First-principles data

Crystal & Space group & Case & Theory & Remark & Result & experimental value \\
\hline
AlLaF$_6$ & Fm$\bar{3}$m, No. 225 & uniaxial strain ε = -1% along [110] & rSCAN & - & energy relative to the unstrained cell 0.273 meV/atom; uniaxial stress, positive in tension -0.438 GPa & - \\
Ti6CoCu & I4/mmm & - & GGA-PBEsol & - & bulk modulus 138 GPa & - \\
C4H12F4O2Se2Pb2 & P-1 & at 4.5 GPa & DFT-LDA & doubtful & mean electron mass 0.89 m_e & - \\
rock-salt PuSb & - & +2.25% (001) biaxial strain & HSE06 hybrid DFT & - & net moment 2.49 μB/atom & unstrained PuSb (Fm-3m): saturation moment per atom 0.34 μB (single crystal, 5 K, SQUID magnetization) \\